DFT results

Formula  Symmetry  System  experiment  Functional  Result
gamma-TiCu  P4/nmm  -  formation enthalpy = -22.25 kJ/mol, or -0.1153 eV/atom (calorimetry)  r2SCAN  energy of formation -0.14 eV/atom
LaIrCu  Pnma  -  -  r2SCAN  shear modulus 27 GPa; Young's modulus 74 GPa
SrYScTe4  P2/m  -  -  HSE06  theoretical least direct gap 1.05 eV; theoretical band gap with spin-orbit coupling 0.77 eV; density 5.00 g/cm³; energy above competing phases 26 meV/atom
YNi3ZnAl  P2/m  -  -  r2SCAN  energy of formation -0.49 eV/atom
α-cristobalite GeO2  P41212  As_Ge  -  the study of a defect in HSE06 (with r2SCAN's lattice and size correction)  defect's acceptor level by HSE06, above the valence-band top 4.13 eV; defect's deepest level by HSE06, from the nearer band edge 1.40 eV; As's donor level below the conduction-band bottom, by HSE06 1.40 eV
Lu3Ge4  Cmcm  -  -  r2SCAN  volume 20.6 Å³/atom
monoclinic Th5Pd2  C2/c  (11-1) facet  -  r2SCAN  work function 3.29 eV
Mg2Cd3TeS4  I-4m2  As on Te's site  -  the study of a defect (r2SCAN+rVV10, against HSE06's band edges, with one trapped carrier's self-interaction removed)  defect's formation energy in mid-gap, under the growth that favours it 0.43 eV; defect's formation energy in mid-gap on its cheapest site, under the growth that favours it 0.43 eV
monoclinic AgCuSnTe3  Cc  -  -  r2SCAN+rVV10  net moment 0.00 μB/atom
orthorhombic K2ReF8  Pnma  -  -  r2SCAN+rVV10  energy of formation -2.77 eV/atom
Na3Mg2SbS6  C2/m  -  -  r2SCAN+rVV10  elongation of the equilibrium shape 1.04; flatness of the equilibrium shape 1.02; share of the equilibrium shape on its main form of face 57 %; mean surface energy of the equilibrium shape 0.51 J/m²; formation energy of a 5 nm particle -1.124 eV per atom; sphericity of the equilibrium shape 0.839
tetragonal Sc4Ga2N  I4/mmm  -  -  r2SCAN+rVV10  net moment 0.00 μB/atom